tetragonal Y5Bi4Te (yttrium bismuth telluride) in I4/m by r2SCAN+rVV10 → mean Bader basin volume (Y) 17.4 Å³, mean Bader basin volume (Bi) 44.5 Å³, mean Bader basin volume (Te) 42.3 Å³
EuMg3SiN4 in I41/a, 151Eu Mössbauer spectrum by r2SCAN meta-GGA → isomer shift against EuF3 (Eu) -11.2 mm/s, quadrupole coupling (Eu) 21.63 mm/s, field gradient Vzz (Eu) 17.2 ×10²¹ V/m², field gradient's asymmetry (Eu) 0.82
orthorhombic SrRu2Ga3 intermetallic in Cmcm by r2SCAN meta-GGA → volume 18.8 Å³ per atom
perovskite RbMnF3 by r2SCAN+U → bulk modulus 69 GPa [expt.: bulk modulus 67 GPa (from the measured elastic constants of Rousseau et al. 1974)]
hexagonal UNiGa intermetallic in P-62m by r2SCAN meta-GGA → plasma frequency 1.63 eV, rms Fermi velocity 1.94 ×10⁵ m/s, resistivity times mean free path 38.6 ×10⁻¹⁶ Ω m², lowest plasma frequency 1.39 eV, highest plasma frequency 2.01 eV, resistivity times mean free path along best axis 22.6 ×10⁻¹⁶ Ω m²
tetragonal WMnRh2 intermetallic in P4/mmm by r2SCAN meta-GGA → mean Bader basin volume (W) 14.5 Å³, mean Bader basin volume (Mn) 10.2 Å³, mean Bader basin volume (Rh) 15.7 Å³
triclinic Zn7Mo6O24 (zinc molybdenum oxide) in P-1 by r2SCAN+U → formation energy -1.82 eV per atom
orthorhombic MgAg3ZnAl intermetallic in Cmcm by r2SCAN meta-GGA → elastic constant (C11) 106 GPa, elastic constant (C12) 91.5 GPa, elastic constant (C13) 74.9 GPa, elastic constant (C22) 101 GPa, elastic constant (C23) 84.3 GPa, elastic constant (C33) 116 GPa